PBE0@PBE gives AlGa<sub>2</sub>N<sub>3</sub> (Imm2, No. 44) (+1.5% biaxial strain parallel to (001)) a calculated band gap of 4.29 eV. Measurements on AlGa2N3 (alloy, P63mc) find a band gap of 4.09 eV (film, photoluminescence peak).

PET-OMat-S (machine-learned potential) gives hexagonal Co₆YCeB₄ (P6/mmm) ((0001) in-plane biaxial strain of +3%) a volume of 11.2 Å³/atom.

LDA predicts that a sheet of Al6Se5S (+2% biaxial strain in its plane) has a calculated smallest direct gap of 1.967 eV.

GGA-PBEsol predicts that manganese metagermanate (R3c, No. 161) (pressure: 5 GPa) (remark: not the ground state) has a calculated band gap of 0.00 eV.

r²SCANh predicts that Pb<sub>3</sub>Se<sub>2</sub>SnTe<sub>2</sub> (Pm, No. 6) has a calculated smallest direct gap of 1.003 eV.

GGA-PBE predicts that FeMnNiPt (Pmmm, No. 47) (+2.25% [100]/[010] shear strain) has a calculated band gap of 0.00 eV.

GGA-PBE gives PdCu4Al4Sn (Cm) (+1.5% biaxial strain in the (001) plane, other dimensions held) (remark: doubtful: the k-mesh, or the interpolation on it, may be too coarse) a density of states within about 0.2 eV of the Fermi level of 0.243 states/eV per atom.

GGA-PBEsol predicts that BiS<sub>3</sub>Sb (C2, No. 5) (+3% biaxial strain parallel to (001)) has a volume of 25.7 Å³/atom.

GGA-PBE gives CaO<sub>6</sub>SrTi<sub>2</sub> (P4/mmm, No. 123) (in the SrCaHf<sub>2</sub>O<sub>6</sub> lattice) (remark: doubtful) a hole mass (harmonic mean over directions) of 1.304 m_e.

HSE06@PBE predicts that LuO<sub>3</sub>Y (P3m1, No. 156) (uniaxial [0001] strain of +1.6%) has a calculated smallest direct gap of 6.189 eV.

LDA gives stannite copper iron tin sulfide (uniaxial [110] strain of +3%) a magnetic moment of 0.44 μB/atom.

SevenNet-l3i5 (machine-learned potential) gives PbMg2SeTe2 (Imm2) (+2% uniaxial strain along [010], other dimensions held) an energy relative to the unstrained cell of 1.911 meV/atom and a uniaxial stress, positive in tension of 0.827 GPa.

LDA gives CGe<sub>7</sub>Si<sub>8</sub> (Amm2, No. 38) (uniaxial [100] strain of -1%) a density of states within about 0.4 eV of the Fermi level of 0.067 states/eV per atom.

PBE0 predicts that NbO<sub>5</sub>Ta (Pm, No. 6) has a calculated smallest direct gap of 4.503 eV.

r²SCAN predicts that Al<sub>2</sub>GaN<sub>4</sub>Y (P2/m, No. 10) (in the YScAl<sub>2</sub>N<sub>4</sub> lattice) has a calculated band gap of 1.12 eV.

GGA-PBEsol predicts that Sr2FeTaO6 (P4/mmm) (+1.5% uniaxial strain along [100]) has a magnetic moment of 0.36 μB/atom.

SevenNet-0 (machine-learned potential) predicts that GePd<sub>6</sub>Si<sub>2</sub> (P-62m, No. 189) (remark: doubtful: it relaxed to a cell whose proportions differ from the given one's by over 8%) has an energy relative to the P-6 order of 26.18 meV/atom.

PET-OMat-S (machine-learned potential) gives HO<sub>3</sub>Ta (R-3c, No. 167) a highest zone-centre vibration of the computed cell of 1261 cm⁻¹.

PET-MAD-S 1.6 (machine-learned potential) gives GeSi<sub>3</sub> (Fmm2, No. 42) (-1% biaxial strain parallel to (100)) a volume of 21.6 Å³/atom.

SevenNet-0 (machine-learned potential) predicts that Mn<sub>2</sub>Sb<sub>3</sub>Sr<sub>2</sub>Zn (I4mm, No. 107) (remark: without LO-TO splitting) has a highest zone-center phonon of 200 cm-1.

vdW-DF2 predicts that Al<sub>2</sub>Co<sub>3</sub>Ir<sub>3</sub> (P-6m2, No. 187) has a magnetic moment of 0.68 μB/atom.

GGA-PBEsol predicts that Ge<sub>3</sub>N<sub>2</sub> (R-3m, No. 166) (remark: doubtful: it includes the strain energy of another functional's geometry) has a formation energy of 0.27 eV/atom.

GGA-PBEsol predicts that AuGaLi<sub>2</sub> (F-43m, No. 216) (pressure: 5 GPa) has a volume of 13.8 Å³/atom. As measured, AuGaLi2 (F-43m) at ambient pressure has a volume of 14.81 Å³/atom (diffraction).

GGA-PBEsol gives NbMnB4 (Pmmm) (+1.5% uniaxial strain along [010]) a density of states within about 0.4 eV of the Fermi level of 0.404 states/eV per atom, a largest spin moment on one atom of 1.966 μB, an energy relative to the unstrained cell of 2.269 meV/atom and a uniaxial stress, positive in tension of 5.739 GPa.

PW91 predicts that HfZrC2O8 (I-4m2) (at 1.5 GPa) has an electron effective mass of 1.73 m_e.

GGA-PBE predicts that CaSe<sub>2</sub>Sn (R-3m, No. 166) (+2.25% biaxial strain parallel to (11-20), zero out-of-plane strain) has an electron effective mass of 0.20 m_e.

HSEsol gives Al4P3As (R3m) a calculated band gap of 1.95 eV.

LDA predicts that GaLu<sub>2</sub>ScSe<sub>6</sub> (P-6m2, No. 187) has a volume of 25.1 Å³/atom.

SCAN gives BiTe<sub>3</sub> (R3m, No. 160) (remark: doubtful: it includes the strain energy of another functional's geometry) a formation energy of 0.09 eV/atom.

rev-vdW-DF2 predicts that ReTe<sub>4</sub>Ti (P-6m2, No. 187) has a density of states within about 0.2 eV of the Fermi level of 0.716 states/eV per atom.

GGA-PBE predicts that BaO<sub>6</sub>SrTiZr (Pmmm, No. 47) (uniaxial [010] strain of -2.4%) has a volume of 13.6 Å³/atom.

r²SCAN predicts that CrMoN<sub>2</sub> (P-3m1, No. 164) (+1.2% biaxial strain parallel to (0001)) (remark: doubtful) has a density of states within about 0.2 eV of the Fermi level of 0.684 states/eV per atom and a mean Fermi velocity of 4.249 10⁵ m/s.